Computed values

GeSi₃O₈ (C2/m, No. 12), Al at the Si position (Al_Si) (site 2 of 2), 11.1% Al-doped by DFT (PBEsol) -> unit-cell parameter a 8.533 Å, b lattice parameter 5.491 Å, unit cell dimension c 4.273 Å, mean distance between the dopant and its 6 nearest neighbours 1.870 Å, change in cell volume per atom 1.262 %
BaLaFe₂O₆ (Fm3̄m, No. 225) by MACE-MPA-0 (machine-learned potential) (remark: doubtful: the cell and its end members may not have kept one structure) -> ΔH_mix relative to BaFeO₃ (Pm3̄m) and LaFeO₃ (Pm3̄m) -36.62 meV/atom
NiAs-type PtPb (112̄0), 6.5-Å-thick slab by DFT (PBE) -> electronic density of states near the Fermi level (within about 0.4 eV) 0.503 states/eV per atom
PbSn3O4 (Amm2), sheet, 2 layers by PBE+D3(BJ) -> cleaving energy 0.6 J/m²
KMnS2 (C2/c) by DFT (PBE) -> E_f -0.9 eV per atom
AlGaAs2 (I-4m2) by DFT (PBE) -> computed widest DOS gap near the Fermi level E_F 0.660 eV, computed E_gap (HOMO-LUMO) 0.660 eV
rhombohedral Sb2Se3 (R-3m), sheet, 2 layers by PBE+D3(BJ) -> IP 5.2 eV [lab value: Sb2Se3 (orthorhombic, Pbnm setting, Pnma): ionisation energy 5.13 eV ((100) face, XPS valence band edge and secondary electron cut-off)]
MoReS₄ (Cm, No. 8) by PBE+D3(BJ) -> E_f -0.7 eV per atom
α-MoCl3 (C2/m), sheet, 2 layers by HSE06@PBE -> computed bandgap 1.7 eV
In₂Ga₂AlAs₅ (Cm, No. 8), neutral Ga-site vacancy (V_Ga) (site 2 of 2), 30-atom supercell, referenced to the pure elements by SevenNet-0+D3(BJ) (machine-learned potential) -> E_form 2.0 eV
Hf₂ZrCN₂ (P3m1, No. 156), Bi at the Hf position (Bi_Hf) (next to 3 C and 3 N), 1 of 8 replaced by DFT (PBE) -> electronic density of states near the Fermi level (within about 0.4 eV) 0.263 states/eV per atom
Cd₂PI (112̄0) (P3m1, No. 156), 10.9-Å-thick slab by revTPSS -> E_vac − E_CBM 3.8 eV